Computed values

HSE06 gives CsLiZrS3 [Cmcm] a calculated minimum direct band gap of 2.48 eV. HSE06 predicts that YBiCu2S4 [P3m1] has a calculated minimum direct band gap of 1.37 eV. HSE06 gives SnNaP [P6₃mc] a calculated minimum direct band gap of 1.74 eV. HSE06 gives CdAg₂GeS₄ [Pmn2₁] a calculated minimum direct band gap of 1.76 eV. Measurements on CdAg2GeS4 (orthorhombic, Pna2_1, Pna21) find a band gap of 2.32 eV. HSE06 gives PbSO₄ [P3₂21] a calculated minimum direct band gap of 6.04 eV. HSE06 predicts that half-Heusler RuTaSb has a calculated minimum direct band gap of 2.59 eV. HSE06 predicts that Rb2UTiO6 [P4mm] has a calculated minimum direct band gap of 3.55 eV and a calculated energy gap including spin-orbit interaction of 3.28 eV. r²SCAN gives NaRb₂As [P6₃/mmc] a calculated minimum direct band gap of 0.50 eV. HSE06 gives SrRaAs₂ [P6̄m2] a calculated minimum direct band gap of 1.04 eV. HSE06 gives Ag₂TmSbS₄ [C2] (remark: 4f levels left out) a calculated minimum direct band gap of 1.96 eV. HSE06 gives PtGa2Cl6 [Fm-3m] a calculated minimum direct band gap of 2.57 eV. HSE06 gives CuBiLi₂I₆ [R3] a calculated minimum direct band gap of 3.17 eV. HSE06 gives BiSrK [P6₃/mmc] a calculated minimum direct band gap of 0.27 eV. HSE06 predicts that LiGeI₃ [R3c] has a calculated minimum direct band gap of 2.04 eV. HSE06 gives Sb₂SiS₄F₄ [C2] a calculated minimum direct band gap of 2.85 eV. HSE06 gives NO₂H₄F₅ [C2] a calculated minimum direct band gap of 5.63 eV. HSE06+D3 predicts that GaLiSe₂ [I4/mcm] has a calculated minimum direct band gap of 2.55 eV, a calculated density of 4.95 g/cc and a decomposition energy ΔEd (compound minus competing phases) of 124 meV per atom. When GaLiSe2 (Pna21) is measured, the band gap is 3.34 eV (single crystal, 298 K) and the density is 4.24 g/cm³ (single crystal, calculated from X-ray cell). HSE06 gives Sn4Se3I2 [P-3m1] a calculated minimum direct band gap of 0.39 eV. r2SCAN+D4 predicts that BiCl₃ [Pnma] has a calculated minimum direct band gap of 2.56 eV. HSE06 gives La₂BaGeF₄ [R3̄m] a calculated minimum direct band gap of 1.18 eV. HSE06 gives yavapaiite-type BaSnP₂O₈ a calculated minimum direct band gap of 6.10 eV. In the lab, BaSnP2O8 (C2/m) shows an optical gap of 3.65 eV (UV absorption edge, UV-Vis absorption). HSE06 gives Sr₇Ge₂Te₂S₇ [P3m1] a calculated minimum direct band gap of 1.09 eV. HSE06 gives scheelite-type Mo₂TbLiO₈ [I4̄] (remark: 4f levels left out) a calculated minimum direct band gap of 4.63 eV. HSE06 predicts that RbPN2 [Cmce] has a calculated minimum direct band gap of 4.62 eV. HSE06 gives IrNaS₂ [P3̄m1] a calculated minimum direct band gap of 2.36 eV. HSE06 gives VSnRbO₄ [P3] a calculated minimum direct band gap of 4.14 eV. HSE06 predicts that HfCu₄S₃ [P4̄3m] has a calculated minimum direct band gap of 1.49 eV, a calculated density of 6.73 g/cc and a decomposition energy ΔEd (compound minus competing phases) of 205 meV per atom. HSE06 predicts that MnPSe₃ [R3̄] has a calculated minimum direct band gap of 2.43 eV. Experiment gives MnPSe3 (R-3) a band gap of 2.5 eV. HSE06 gives LiCdF3 [R3c] a calculated minimum direct band gap of 5.91 eV. HSE06 gives TaGaPb₂O₆ [R3] a calculated minimum direct band gap of 4.01 eV and a calculated energy gap including spin-orbit interaction of 3.66 eV. r²SCAN gives CaSrP₂O₇ [C2] a calculated minimum direct band gap of 6.03 eV. HSE06 gives K2LiVO4 [C2/m] a calculated minimum direct band gap of 5.70 eV.